Computed values

| compound | symmetry | case | functional | remark | result | experimental value |
|---|---|---|---|---|---|---|
| rhombohedral C2 Mo1 Ta1 | R-3m, No. 166 | - | WC | - | near-Fermi-level density of states (DOS, window half-width ≈ 0.2 eV) 0.438 states/eV per atom; average Fermi velocity 5.886 10⁵ m/s | - |
| CuPt-ordered Ga2PAs | R3m | +2% biaxial strain in the (0001) plane | WC | - | average volume per atom 22.4 Å3/atom | - |
| trigonal Ba4 Hg1 S6 Sn1 | P-3m1, No. 164 | on the lattice of Pb4HgSnS6 | PBE | - | average nearest-neighbor distance 2.921 Å; average Ba-site bond length (6 nearest neighbors) 3.025 Å | - |
| tetragonal N1 Nb1 | I4$_{1}$md, No. 109 | -2.25% biaxial strain in the (001) plane, other dimensions held | r²SCAN | - | strain-induced change in total energy 32.60 meV atom⁻¹; average in-plane normal stress (+ tensile, − compressive) -22.05 GPa | - |
| monoclinic Ga3 In4 N8 Sc1 | Pm, No. 6 | - | LDA | doubtful: it includes the strain energy of another functional's geometry | formation energy per atom -0.53 eV atom⁻¹ | - |
| Re2 S1 Se3 | - | atomically thin sheet | revPBE | doubtful | electron work function 4.33 eV | - |
| rhombohedral Cr1 Hf2 N5 Nb2 | R3m, No. 160 | -3% biaxial strain in the (0001) plane | PBEsol | - | magnetization M 0.20 μ_B/atom | - |
| face-centered cubic Mo | - | - | r²SCAN+rVV10 | - | average volume per atom 15.8 Å3/atom | Mo (Im-3m): volume = 15.57 Å³/atom (diffraction) |
| SnSiS | P4/nmm | at 6 GPa | WC | - | near-Fermi-level density of states (DOS, window half-width ≈ 0.2 eV) 0.226 states/eV per atom | - |
| tetragonal Fe1 Mn1 Pt6 | P4/mmm, No. 123 | - | PBEsol | - | magnetization M 1.10 μ_B/atom | - |
| orthorhombic Au1 Co1 V1 Y1 | Amm2, No. 38 | at 2.5 GPa | SevenNet-0 (machine-learned potential) | - | average volume per atom 18.4 Å3/atom | - |
| triclinic Hf1 N2 Zr1 | P-1, No. 2 | - | PBE | - | lattice parameter a 3.228 Å; cell length b 5.582 Å; lattice constant c 5.607 Å; crystallographic density D$_{x}$ 10.39 g/cc; average nearest-neighbor distance 2.265 Å | - |
| orthorhombic Cs1 Hg1 Sb1 Se3 | Cmc2$_{1}$, No. 36 | -1% biaxial strain in the (100) plane | LDA | - | calculated minimum direct band gap 1.012 eV | unstrained Cs1 Hg1 Sb1 Se3 (Cmcm): band gap = 1.6 eV (powder, diffuse reflectance) |
| In1 N1 | - | - | GFN1-xTB (tight binding) | - | average volume per atom 17.4 Å3/atom | volume = 15.39 Å³/atom (diffraction) |
| Mo2CoNiP2 | P-62m | +4.5% shear strain between [0001] and [1-100] | PBE | - | average nearest-neighbor distance 2.279 Å; minimum first-shell coordination distance d$_{min}$ of Co 2.190 Å; maximum first-shell Co–neighbour separation r$_{max}$ 2.875 Å | - |
| rhombohedral Hf4 N5 Zr1 | R-3m, No. 166 | +0.5% uniaxial strain along [11-20] | MACE-MPA-0 (machine-learned potential) | - | average volume per atom 11.8 Å3/atom | - |
| monoclinic Al1 Co1 Ni1 | Cm, No. 8 | +1% biaxial strain in the (001) plane | PET-OMat-S (machine-learned potential) | - | strain-induced change in total energy 1.713 meV atom⁻¹; average in-plane normal stress (+ tensile, − compressive) 2.301 GPa | - |
| trigonal Ag5 As1 In1 O6 | P312, No. 149 | +1.5% biaxial strain in the (0001) plane, other dimensions held | SevenNet-0 (machine-learned potential) | - | strain-induced change in total energy 4.644 meV atom⁻¹; average in-plane normal stress (+ tensile, − compressive) 3.390 GPa | - |
| Ta3NbC2 | P21/m | - | r²SCAN | - | crystallographic density D$_{x}$ 13.13 g/cc; average nearest-neighbor distance 2.190 Å; lattice parameter a 5.399 Å; cell length b 3.121 Å; lattice constant c 9.900 Å; angle between the a and c axes of the conventional cell 90.12 ° | - |
| Ge2Sb2Te5 | Cm | +1.2% biaxial strain in the (100) plane | PBEsol | - | calculated E$_{g}$ 0.00 eV | unstrained Ge2Sb2Te5 (amorphous): optical gap = 0.7 eV (optical absorption) |
| orthorhombic Ge3 N8 Si3 | Imm2, No. 44 | +2% biaxial strain in the (001) plane, other dimensions held | GLLB-SC | - | CBM effective mass 0.40 m0 | - |
| Li2CuClBr2 | P3m1 | - | PBE | - | CBM effective mass 0.33 m0 | - |
| monoclinic Al1 In1 Sb6 Tl4 | Cm, No. 8 | - | PET-OMAD-S (machine-learned potential) | - | VRH shear modulus G 17.14 GPa; E$_{Hill}$ 44.90 GPa; ν$_{H}$ 0.310; longitudinal sound speed in the polycrystalline material 3.045 km/s; polycrystalline transverse sound velocity 1.599 km/s; Θ$_{D}$ (elastic) 162.9 K | - |
| tetragonal Hf1 O8 Si2 Zr1 | I-4m2, No. 119 | -3% biaxial strain in the (110) plane | PET-OMat-S (machine-learned potential) | - | average volume per atom 10.8 Å3/atom | - |